DFT results

Task: estimate the PBEsol result for intermetallic TaZnNi (No. 194).
Answer: atomic volume 13.7 Å^3/atom

Task: estimate the r2SCAN result for CSeTiZr (No. 187).
Answer: atomic volume 15.0 Å^3/atom

Q: What does r2SCAN give for L12 Ni3Sn (No. 221)?
A: The atomic volume is 12.5 Å^3/atom.
Experimentally, Ni3Sn (Pm-3m) has a volume of 13.03 Å³/atom (diffraction).

Q: What does HSE06+D3(BJ) give for HfPt2S2Se4 (No. 12)?
A: The atomic volume is 20.5 Å^3/atom.